Simulation summary

L11 PtCu (R-3m) by MEAM (force field) => volume per atom 13.8 Å³ per atom
Ni3GeSi2 (#6), under uniaxial strain of +2% in the [001] direction by r2SCAN (remark: doubtful: the k-mesh, or the interpolation on it, may be too coarse) => E_strain 1.523 meV/atom, uniaxial stress (+ tensile, − compressive) 1.618 GPa
Mg4HfSiO8 (#12), uniaxial strain ∥ [010]: +2%, transverse dimensions constant by PBE => me* 0.40 m_0
Bi3SbSe2Te4, isolated sheet, in-plane εxx = εyy = +1.5% by PBE+rVV10L (remark: doubtful) => electron affinity (EA) 4.98 eV
ordered MoSe1.5Te0.5 (#156), (0001) biaxial strain, ε = -1.6% by PBEsol0 => calculated band gap 1.73 eV [lab value: MoSe1.5Te0.5 (alloy, P63/mmc): optical gap 1.42 eV (1 layer, photoluminescence peak)]
ordered In0.25Ga0.75Se0.75S0.25 (#156), (0001) biaxial strain, ε = +2.25% by PET-OMAD-S+D3(BJ) (machine-learned potential) => E_strain 7.665 meV/atom, mean biaxial stress (tension positive) 2.283 GPa
ordered GaP0.875As0.125 (#8) by PBE => E_form -0.41 eV per atom
InGa3Te4 (P3m1), +2% biaxial strain in the (0001) plane, other dimensions held by rev-vdW-DF2 => D(E) averaged from about 0.2 eV below to about 0.2 eV above EF 0.024 states/eV per atom
RuNi (#123) by r2SCAN => D(E) averaged from about 0.2 eV below to about 0.2 eV above EF 1.228 states/eV per atom, mean Fermi velocity ⟨vF⟩ 4.088 10⁵ m/s
BiNbC2 (#186) by WC (remark: doubtful: it includes the strain energy of another functional's geometry) => E_form 0.78 eV per atom
LaTiTaO6 (#149) by GW (G0W0@PBE) => calculated band gap 5.25 eV
KAu3S2 (#12) by PET-MAD-S 1.6+D3(BJ) (machine-learned potential) (remark: doubtful: it relaxed to a cell whose proportions differ from the given one's by over 8%) => lowest optical-branch frequency at the BZ center (negative for an imaginary mode) 24.23 cm^-1
AgNiBiBr (#160), at 4.5 GPa by PW91 => volume per atom 22.1 Å³ per atom
Sc2BiSbSe4Te2, isolated sheet, in-plane εxx = εyy = +1% by PBEsol => me* 0.16 m_0
K5NaS3 (#189) by PBE => volume per atom 33.7 Å³ per atom
Ru3HgC (#221), with the lattice vectors of Fe3HgC by LDA (VWN) => calculated band gap 0.00 eV
Li2HfWO6 (#146), under uniaxial strain of +3.6% in the [0001] direction by PBE => length of lattice vector a 5.155 Å, unit-cell parameter c 14.44 Å, crystal density 7.077 g/cc, mean NN distance 1.970 Å, minimum first-shell distance around Hf 2.011 Å, longest Hf–neighbour distance in the first coordination sphere 2.195 Å
Ti4Hf2CN (#164) by PBE => E_form -0.75 eV per atom
TiNb2MoN4 (#164), (0001) biaxial strain, ε = -0.5% by PET-OMat-S (machine-learned potential) => E_strain 0.999 meV/atom, mean biaxial stress (tension positive) -3.031 GPa
MgCd2S2Se (#156) by GW (G0W0@PBE) => calculated direct band gap 1.930 eV
TaWTiN3 (Cm) by PBE (remark: doubtful) => D(E) averaged from about 0.2 eV below to about 0.2 eV above EF 0.093 states/eV per atom
AgBiSe2 (#141) by PBEsol => volume per atom 24.0 Å³ per atom [lab value: AgBiSe2 (R-3m): volume 24.77 Å³/atom (diffraction)]
H2O (C2221) by r2SCAN+D3(BJ) => total energy with respect to the I41/amd structure 36.39 meV/atom
ordered Ta0.25Nb0.75O2 (#65), (001) biaxial strain, ε = -1% by SevenNet-l3i5 (machine-learned potential) => volume per atom 12.2 Å³ per atom